Calculated properties

Calculations on orthorhombic HfSnTe4 (Imma) with AM05 yield a D(E) averaged from about 0.4 eV below to about 0.4 eV above E$_{F}$ of 0.532 states/eV per atom. With SevenNet-l3i5 (machine-learned potential), we obtain for PdFe$_{2}$ (P6$_{3}$/mmc, hexagonal) a cell volume per atom of 13.6 Å3/atom. Calculations on monoclinic Nb6C5 (C2/m) (+2.4% uniaxial strain along [100]) with DFT (PBE) yield a D(E) averaged from about 0.4 eV below to about 0.4 eV above E$_{F}$ of 0.358 states/eV per atom, an E(ε) − E(0) of 7.476 meV per atom and a uniaxial tensile stress (negative in compression) of 8.421 GPa. With MACE-MPA-0 (machine-learned potential), we obtain for Y$_{2}$AlCoO$_{6}$ (P$\bar{6}$m2, hexagonal) (remark: not the ground state) a G$_{H}$ of 61.62 GPa, a Young's modulus (Voigt–Reuss–Hill average) of 163.6 GPa, an elastic tensor component C$_{11}$ of 209.1 GPa, an elastic tensor component C$_{12}$ of 115.0 GPa, an elastic tensor component C$_{13}$ of 138.1 GPa and an elastic tensor component C$_{33}$ of 228.8 GPa. Calculations on Ga$_{3}$PAs$_{2}$ (I$\bar{4}$m2, tetragonal) with HSEsol yield a calculated bandgap of 1.38 eV. Calculations on Sr$_{2}$HfSnS$_{6}$ (C2/m, monoclinic) (1.5 GPa) with DFT (PBEsol) yield a cell volume per atom of 23.2 Å3/atom. Calculations on HfCrN$_{2}$ (P4/mmm, tetragonal) with RPBE yield a D(E) averaged from about 0.2 eV below to about 0.2 eV above E$_{F}$ of 0.365 states/eV per atom, a Fermi velocity averaged over the Fermi surface of 5.454 10⁵ m/s, a spin polarisation in the vicinity of the Fermi level of 34.27 % and a largest on-site spin moment of 2.739 μB. Measurements on YZn (Pm-3m) find a bulk modulus of 64.2 GPa (single crystal, from single-crystal elastic constants). With DFT (PBE), we obtain for B2 YZn (Pm-3m) a bulk modulus of 60 GPa. With DFT (PBE), we obtain for Sc$_{3}$InAl$_{2}$N$_{6}$ (P4mm, tetragonal) (ε$_{biax}$ = +0.8% in the (001) plane) a cell length a of 3.179 Å, a c lattice constant of 13.09 Å, a ρ$_{calc}$ of 4.868 g cm⁻³, a mean nearest-neighbour distance of 2.083 Å, a shortest N–neighbor distance in the first coordination shell of 2.032 Å and a longest center-to-vertex distance in the N coordination polyhedron of 2.451 Å. Calculations on GePb2O6 (C2) with MACE-MPA-0 (machine-learned potential) (remark: without LO-TO splitting) yield a maximum zone-center phonon frequency (no LO-TO splitting) of 685 cm^-1. Calculations on W$_{3}$PtS$_{2}$Se$_{6}$ (P3m1, trigonal) (shear strain of +4.5% between the [1$\bar{1}$00] and [0001] directions) with PBE+D3(BJ) yield a D(E) averaged from about 0.4 eV below to about 0.4 eV above E$_{F}$ of 0.232 states/eV per atom, an E(ε) − E(0) of 2.412 meV per atom and a shear stress of 0.831 GPa. Calculations on Sn$_{2}$CdO$_{3}$ (Cmme, orthorhombic) (same cell size and shape as Sn$_{2}$ZnO$_{3}$) with rev-vdW-DF2 yield a mean nearest-neighbour distance of 2.196 Å and a mean distance between the cadmium site and the 4 closest atoms of 2.259 Å.